Experiment gives Ag (Fm-3m) a plasma energy of 9 eV (approximate, Drude plasma energy) and a plasma energy of 9.02 eV (Drude fit to optical data). Experiment gives Ag (phase not stated) a plasma energy of 9.01 eV (Drude fit to measurements, epsilon infinity taken as 1). hexagonal close-packed elemental silver was studied in LDA, where its density of states within about 0.2 eV of the Fermi level equals 0.269 states/eV per atom, its mean Fermi velocity equals 13.68 10⁵ m/s, its Drude plasma energy (mean over directions) equals 9.349 eV, its Drude plasma energy (in the basal plane) equals 9.359 eV, its Drude plasma energy (along c) equals 9.331 eV and its resistivity times mean free path, ρλ (mean over directions) equals 7.938 10⁻¹⁶ Ω m².
Zn2Ag in I4/mcm was studied in PBEsol, where its density of states within about 0.2 eV of the Fermi level equals 0.291 states/eV per atom.
Within PBEsol, theta-tantalum mononitride (P = 12 GPa) is found to have a density of states within about 0.2 eV of the Fermi level of 0.035 states/eV per atom.
Experimentally, Nb (Im-3m) at ambient pressure has a plasma energy of 7.91 eV (from infrared Drude fit, optical) and a product of resistivity and mean free path of 3.72 10⁻¹⁶ Ω m² (the material constant of Mayadas et al.). Within PBE, Nb (niobium metal) in Im-3m (P = 15 GPa) is found to have a density of states within about 0.2 eV of the Fermi level of 1.358 states/eV per atom, a mean Fermi velocity of 6.141 10⁵ m/s, a Drude plasma energy (mean over directions) of 10.10 eV and a resistivity times mean free path, ρλ (mean over directions) of 3.608 10⁻¹⁶ Ω m².
NbAgCuAl in P4mm was studied in PBE, where its density of states within about 0.2 eV of the Fermi level equals 0.313 states/eV per atom and its mean Fermi velocity equals 6.197 10⁵ m/s.
In2NSb in P-4m2 was studied in r²SCAN, where its density of states within about 0.2 eV of the Fermi level equals 0.406 states/eV per atom and its mean Fermi velocity equals 4.703 10⁵ m/s.
Within LDA, Pt2GeSi in P4/mmm is found to have a density of states within about 0.2 eV of the Fermi level of 0.481 states/eV per atom and a mean Fermi velocity of 6.777 10⁵ m/s.
CsCl-type rhodium aluminide (P = 4.5 GPa) was studied in PBEsol, where its density of states within about 0.2 eV of the Fermi level equals 0.252 states/eV per atom, its mean Fermi velocity equals 5.878 10⁵ m/s, its Drude plasma energy (mean over directions) equals 4.957 eV and its resistivity times mean free path, ρλ (mean over directions) equals 16.98 10⁻¹⁶ Ω m².